First-principles data

Crystal, Space group, System, Method, Result, measured
HgW2Se2S2, "P-3m1, trigonal", -, DFT (r2SCAN), modulus of rigidity 23 GPa; Young's modulus 58 GPa, -
NaLi5O3, "P4/nmm, tetragonal", -, DFT (r2SCAN), ρ 2.27 g/cm^3; cohesive energy 3.81 eV atom⁻¹, -
La8Ti7TcSb8O48, P312, -, r2SCANh, calculated band gap 2.97 eV, -
Li7Nb9O18, "Cm, monoclinic", no spin, DFT (r2SCAN), heat of formation -2.59 eV atom⁻¹, -
Sr3Sc4Zn10, "P-6m2, hexagonal", -, DFT (PBEsol), cell volume per atom 22.6 A^3/atom, -
MgSi2O5, "Pbcn, orthorhombic", -, DFT (r2SCAN), modulus of rigidity 58 GPa; Young's modulus 145 GPa, -
BaPtSb, "P2_13, cubic", -, DFT (r2SCAN), cell volume per atom 30.0 A^3/atom, -
InBrF2, "I4_1/amd, tetragonal", -, G0W0 from r2SCAN (with r2SCAN's spin-orbit coupling added), calculated smallest direct gap from G0W0 with spin-orbit coupling 6.05 eV; calculated G₀W₀+SOC gap difference Eg(direct) − Eg(fundamental) 0.17 eV, -
(010)-oriented Ba2Au2Ge surface, "Immm, orthorhombic", -, DFT (r2SCAN), surface energy 0.38 J/m2, -
Nb5Ge3C, "P6_3/mcm, hexagonal", -, r2SCAN+rVV10, bulk modulus K 200 GPa, -
BeSnF6, "R-3, rhombohedral", -, DFT (r2SCAN), bulk modulus K 46 GPa, -
Sr2AlPN4, I-4, -, hybrid DFT (HSE06), cell volume per atom 13.3 A^3/atom, -
ScAlO3 (scandium orthoaluminate), "R3c, rhombohedral", -, DFT (r2SCAN), cell volume per atom 9.8 A^3/atom, ScAlO3 (Pnma): volume = 9.30 Å³/atom (diffraction)
CsBa6HfRu4O18, "P-3m1, trigonal", face: (0 0 1), r2SCAN+rVV10, surface energy weighted by Wulff facet area fractions 0.65 J/m2; surface area fraction of the dominant form on the equilibrium crystal shape 55 %; degree of flatness of the equilibrium particle shape 2.63; crystal elongation from the Wulff construction 1; sphericity Ψ of the equilibrium particle shape 0.77; formation energy of a 5-nanometer particle -2.281 eV atom⁻¹, -
AgAu2Sc2InO6, "C2/m, monoclinic", -, DFT (r2SCAN), cell volume per atom 14.1 A^3/atom, -
(0001)-oriented Ta2N3 surface, "P-3m1, trigonal", -, DFT (r2SCAN), electron work function 4.98 eV, -